Within BEEF-vdW, τ-AlMn is found to have a calculated band gap E_g of 0.0 eV.
Cs2O8PbSe2 (R-3m, rhombohedral) was studied in r2SCAN meta-GGA (remark: without LO-TO splitting), where its highest-frequency Γ mode without LO–TO splitting equals 911 cm^-1.
Within PET-OMat-S+D3(BJ) (machine-learned potential), CdCs2La2S6Zn (Amm2, orthorhombic) is found to have a lowest zone-center optical phonon frequency (negative if imaginary) of 34.61 cm^-1.
Ag2CdI4 (P-42m, tetragonal) was studied in r2SCAN meta-GGA, where its calculated smallest valence-to-conduction band gap at the same k-point equals 2.206 eV.
Within DFT-LDA, AlGa2InP4 (Cm, monoclinic) is found to have a calculated smallest valence-to-conduction band gap at the same k-point of 1.369 eV.
Within mBJ, AlInN4Sc2 (P2/m, monoclinic) is found to have an average electron effective mass of 0.65 m_0.
CrW3Si8 (C222) was studied in HSE06 hybrid DFT, where its E_f equals -0.2 eV/atom.
CsGeIO6 (P312, trigonal) was studied in mBEEF, where its calculated band gap E_g equals 3.2 eV.
hexagonal CdTe was studied in AM05, where its volume equals 35 Å3/atom. In experiments on CdTe (F-43m), the volume is 34.01 Å³/atom (diffraction).
HgRhF6 (R-3) was studied in r2SCAN meta-GGA, where its E_f equals -1.7 eV/atom.
Al4InN2P3 (R3m, rhombohedral) ((10-10)-plane biaxial strain: +1%) was studied in r2SCAN meta-GGA, where its E_strained − E_unstrained equals 2.226 meV/atom and its average in-plane stress (σ_xx + σ_yy)/2 (tensile > 0) equals 2.050 GPa.
Within HSE06+D3(BJ), Br4I2MgTh (C2/m, monoclinic) is found to have a volume of 35 Å3/atom.